Task: estimate the evGW0@r2SCAN result for Cs2Hg2Br2I3Cl (space group Pm, monoclinic).
Answer: calculated band gap 4.24 eV

Task: estimate the r2SCANh result for NaAcPb2S4 (space group Cccm).
Answer: calculated band gap 2.24 eV

Q: What does HSE06 give for Mn2SnSe4 (space group I-42m, tetragonal) (on the lattice of Mn2GeSe4)?
A: The calculated band gap is 1.71 eV.

Task: estimate the r²SCAN result for TaPt5 (space group P4/mmm).
Answer: calculated band gap 0.00 eV

Q: What does HSE12 give for ZrScGa4 (space group P6/mmm, hexagonal)?
A: The calculated band gap is 0.00 eV.

Q: What does PBEsol+DMFT give for BaRh3Zn2 (space group P6/mmm) (-2.4% biaxial strain in the (0001) plane)?
A: The calculated band gap is 0.00 eV.

Task: estimate the evGW0@r2SCAN result for C3H6MoN2O6 (space group P21/m, monoclinic) (at 3 GPa).
Answer: calculated band gap 5.86 eV

Q: What does M05 give for ScGeIO6 (space group P312, trigonal) (on the lattice of ScPbIO6)?
A: The calculated band gap is 4.33 eV.

Task: estimate the M06-SX result for RbKPb2P2 (space group P3m1) (on the lattice of RbKPb2As2).
Answer: calculated band gap 0.81 eV

Task: estimate the r2SCANh result for SrSbS4 (space group P-1, triclinic) (-1.5% biaxial strain in the (001) plane).
Answer: calculated band gap 1.75 eV

Task: estimate the HSE06 result for Ga3Al2P3As2 (space group R3m) (on the lattice of In3Al2P3As2).
Answer: calculated band gap 1.23 eV

Task: estimate the N12-SX result for KNa2VSe4 (space group I-42m, tetragonal).
Answer: calculated band gap 1.95 eV

Q: What does DD-r2SCANH give for Mg2LiAlTe4 (space group I-42m, tetragonal)?
A: The calculated band gap is 3.82 eV.

Task: estimate the PBEsol result for Co4Pd3Ni3 (space group P3m1) (-2% uniaxial strain along [11-20]).
Answer: calculated band gap 0.00 eV

Q: What does PBEsol give for RbLi3S2 (space group C2/m, monoclinic)?
A: The calculated band gap is 3.13 eV.

Task: estimate the vdW-DF-C09 result for Sr2CuPd3P4 (space group P-4m2, tetragonal) (-3% biaxial strain in the (001) plane).
Answer: calculated band gap 0.00 eV

Q: What does HSE06 give for MnTiCl6 (space group R-3, rhombohedral) (+1.12% shear strain between [11-20] and [0001])?
A: The calculated band gap is 2.80 eV.

Q: What does r²SCAN give for MnFe2Pt2Co5 (space group P4/mmm, tetragonal)?
A: The calculated band gap is 0.00 eV.

Q: What does LDA give for a sheet of SnHfS2Se2?
A: The calculated band gap is 0.00 eV.

Q: What does SCAN give for PtAgCuAl (space group Pmmm, orthorhombic) (-0.8% biaxial strain in the (001) plane)?
A: The calculated band gap is 0.00 eV.

Q: What does HSE06 give for RbLaS2 (space group R-3m, rhombohedral)?
A: The calculated band gap is 3.50 eV.
As measured, RbLaS2 (R-3m) has an optical gap of 3.84 eV (at room temperature, from photoluminescence excitation spectra, on an Eu-doped single crystal).

Task: estimate the r²SCAN result for Ta11Cr (space group Cmmm, orthorhombic) (+1.6% biaxial strain in the (100) plane, other dimensions held).
Answer: calculated band gap 0.00 eV

Task: estimate the HSE06+D3 result for Ga6Al2Se5S3 (space group P3m1, trigonal) (+3% biaxial strain in the (0001) plane).
Answer: calculated band gap 1.69 eV

Task: estimate the HISS result for AuZnGa2 (space group Cmcm).
Answer: calculated band gap 0.00 eV